With HSE06, we obtain for Rb2K2AuICl2 in P2/m (remark: doubtful: it includes the strain energy of another functional's geometry) an excess enthalpy over a mechanical mixture of P2/m Rb4AuICl2 and P2/m K4AuICl2 of 7.679 meV/atom.
Calculations on HfZrSiGeO8 in I-4m2 with vdW-DF3-opt2 yield a Debye temperature from elastic constants of 584.7 K.
With r2SCAN+rVV10, we obtain for CuKCs2F6 in Fm-3m, #225 (-2.4% (111) biaxial strain, out-of-plane dimension fixed) a largest on-site spin moment of 1.234 Bohr magnetons, a strain-induced change in total energy of 6.906 meV/atom and a mean biaxial stress (tension positive) of -2.823 GPa.
With MACE-MPA-0 (machine-learned potential), we obtain for SnFeRuZr in F-43m, #216 ([110] axis strained uniaxially by +2.4%) (remark: without LO-TO splitting) a top zone-centre optical mode of 200 cm-1.
Calculations on SnTiHf2C4 in P3m1, #156 with MACE-MPA-0+D3(BJ) (machine-learned potential) (remark: without LO-TO splitting) yield a top zone-centre optical mode of 596 cm-1.
With MS2, we obtain for ZnPdLaGe2 in I-4m2, #119 ((110) biaxial strain, ε = +1%) a density of electronic states g(E) within roughly 0.2 eV on either side of the Fermi level of 0.249 states/eV per atom.
Calculations on Al2S3 (aluminium sulfide) in Imm2, #44 with PET-OMAD-S (machine-learned potential) yield a cell volume per atom of 21.3 A^3/atom.
With LDA, we obtain for Rb2TeS2 in Cmc21, #36 a lowest optical phonon frequency at Γ (imaginary shown as negative) of 57.72 cm-1.
Calculations on SnMgAg2S3Se in Cm, #8 with PBEsol (remark: doubtful: the gap is so narrow that the bands may be inverted) yield a hole effective mass (harmonic mean over directions) of 0.205 m₀.
In experiments on Cd0.8Hg0.2Te (alloy, F-43m) at ambient pressure, the band gap is 1.05 eV (300 K, optical transmission). With HSE06, we obtain for ordered Cd0.8Hg0.2Te in R3m, #160 (under 8 GPa) a calculated band gap of 1.42 eV.
Calculations on Ca2SrBaSb2O in I4mm, #107 ((001) biaxial strain, ε = -2.4%) with r2SCAN yield a strain-induced change in total energy of 11.85 meV/atom and a mean biaxial stress (tension positive) of -2.791 GPa.
Calculations on BaSrZnTeO6 in Cm with r2SCAN+D4 yield a cell volume per atom of 13.0 A^3/atom.
In the lab, Ge (Fd-3m) shows a volume of 22.64 Å³/atom (298 K, diffraction). Calculations on hexagonal-diamond germanium (initial structure: lonsdaleite) with LDA yield a cell volume per atom of 22.6 A^3/atom.
Calculations on TiSi3C4 in P-4m2, #115 (under 4 GPa) with r2SCAN yield a cell volume per atom of 10.8 A^3/atom.
With MS2, we obtain for Al6Ga3ZrHf2 in Fmmm, #69 (remark: doubtful: it includes the strain energy of another functional's geometry) an excess enthalpy over a mechanical mixture of I4/mmm HfGaAl2 and I4/mmm ZrGaAl2 of 0.84 meV/atom.
With HSE06, we obtain for MgP2O6 (magnesium metaphosphate) in P-31m, #162 a lowest optical phonon frequency at Γ (imaginary shown as negative) of 277.8 cm-1.
Calculations on γ-CuTi (+3% (110) biaxial strain, out-of-plane dimension fixed) with EAM (force field) yield a lowest optical phonon frequency at Γ (imaginary shown as negative) of 142.2 cm-1.
With PBEsol, we obtain for SnZnAu2SeTe3 in Cm, #8 a Debye temperature from elastic constants of 153.4 K.
With LDA, we obtain for InGaY3N5 in Imm2, #44 a calculated minimum vertical band gap of 0.668 eV.
Calculations on MoLuO4Cl in P-1, #2 with HSE06 yield a calculated band gap of 4.26 eV.
Calculations on ordered Rb0.5Li0.5Br in R-3m, #166 with PBEsol (remark: without LO-TO splitting) yield a top zone-centre optical mode of 256 cm-1.
With r2SCAN, we obtain for Ba2H2O2ClBr in P3m1, #156 (at the lattice parameters of Sr2H2O2ClBr) a lowest optical phonon frequency at Γ (imaginary shown as negative) of 40.43 cm-1.
With r2SCAN, we obtain for AlGaIrCa in R3m, #160 an in-plane ρλ product of 12.37 10⁻¹⁶ Ω m² and a product of resistivity and electron mean free path along the c direction of 221.6 10⁻¹⁶ Ω m².
With PBEsol, we obtain for Ag2BeGeTe3Se in P1, #1 (+3% (001) biaxial strain, out-of-plane dimension fixed) (remark: without LO-TO splitting) a top zone-centre optical mode of 430 cm-1.